Task: estimate the MEAM (force field) result for orthorhombic Fe2Co3Ni3 in Pmmm (ε_[100] = -1.2%, uniaxial).
Answer: average volume per atom 11.2 Å3/atom

Q: What does PBE+D3(BJ) give for Li2HOI in Pnma?
A: The average volume per atom is 18.3 Å3/atom.
Experimentally, it has a volume of 19.12 Å³/atom (diffraction).

Q: What does PBEsol give for monoclinic Ni3Sn4 in C2/m?
A: The average volume per atom is 17.5 Å3/atom.
Experiment gives it a volume of 17.86 Å³/atom (diffraction).

Task: estimate the PBE+D3(BJ)-ATM result for ScInN2 in P4/mmm.
Answer: average volume per atom 12.0 Å3/atom

Q: What does r2SCAN+D3(BJ) give for trigonal Hg4Zn4S7Se in P3m1?
A: The average volume per atom is 22.7 Å3/atom.

Q: What does LDA give for rutile-type cobalt(II) fluoride (biaxial ε∥ = -1.6%, (001) plane)?
A: The average volume per atom is 10.7 Å3/atom.
In experiments on unstrained CoF2 (P42/mnm), the volume is 11.68 Å³/atom (diffraction).

Task: estimate the revTPSS result for YRh2Si2 in I4/mmm (at 2 GPa).
Answer: average volume per atom 15.8 Å3/atom

Task: estimate the r2SCAN result for Ge5Si in Imm2.
Answer: average volume per atom 22.3 Å3/atom

Task: estimate the PBEsol result for orthorhombic BaSi2 (barium disilicide) in Pnma.
Answer: average volume per atom 28.0 Å3/atom
In the lab, it shows a volume of 29.03 Å³/atom (diffraction).

Task: estimate the PET-MAD-S 1.6+D3(BJ) (machine-learned potential) result for trigonal Cd2Cl3Br in P3m1.
Answer: average volume per atom 25.6 Å3/atom

Q: What does PET-OMat-S (machine-learned potential) give for Ba2TiVS6 in P-3m1?
A: The average volume per atom is 22.7 Å3/atom.

Task: estimate the WC result for tetragonal Cs2HgF4 in I4/mmm.
Answer: average volume per atom 22.2 Å3/atom

Q: What does rev-vdW-DF2 give for PtNiSi2 in P4mm (+3% uniaxial strain along [100])?
A: The average volume per atom is 13.4 Å3/atom.

Task: estimate the PBE result for monoclinic SnSi2O6 in C2.
Answer: average volume per atom 14.9 Å3/atom

Task: estimate the r2SCAN result for rhombohedral AlCl3 (aluminum chloride) in R-3c.
Answer: average volume per atom 20.3 Å3/atom
Measurements on AlCl3 (C2/m) find a volume of 22.09 Å³/atom (diffraction).

Q: What does PBE give for hexagonal NaS (sodium disulfide) in P63/mmc (at p = 6 GPa)?
A: The average volume per atom is 19.2 Å3/atom.
In experiments on NaS (R-3m) at ambient pressure, the volume is 26.23 Å³/atom (diffraction).

Q: What does PET-OMAD-S (machine-learned potential) give for monoclinic GeSiN2O in Cc (biaxial ε∥ = +1%, (100) plane)?
A: The average volume per atom is 13.1 Å3/atom.

Q: What does vdW-DF-cx give for α-ThSi2-type lanthanum disilicide?
A: The average volume per atom is 21.5 Å3/atom.

Q: What does PBE give for trigonal Au3Bi3In2Sn in P3m1 (biaxial ε∥ = +3%, (0001) plane)?
A: The average volume per atom is 28.0 Å3/atom.

Q: What does GFN1-xTB (tight binding) give for hexagonal WMoSe4 in P-6m2 (biaxial ε∥ = -1.5%, (0001) plane)?
A: The average volume per atom is 18.8 Å3/atom.

Task: estimate the PBE result for cobalt triantimonide skutterudite (ε_[111] = +0.5%, uniaxial).
Answer: average volume per atom 23.7 Å3/atom
In the lab, unstrained CoSb3 (Im-3) shows a volume of 23.69 Å³/atom (diffraction).

Q: What does LAK give for Ag in Fm-3m?
A: The average volume per atom is 19.4 Å3/atom.
Measurements on it find a volume of 17.06 Å³/atom (diffraction).

Task: estimate the r2SCAN result for orthorhombic Co4NiSi10 in Immm.
Answer: average volume per atom 12.5 Å3/atom

Task: estimate the PET-OMat-S (machine-learned potential) result for tetragonal Sc2V2GeSi in P4mm (ε_[100] = -2%, uniaxial).
Answer: average volume per atom 16.9 Å3/atom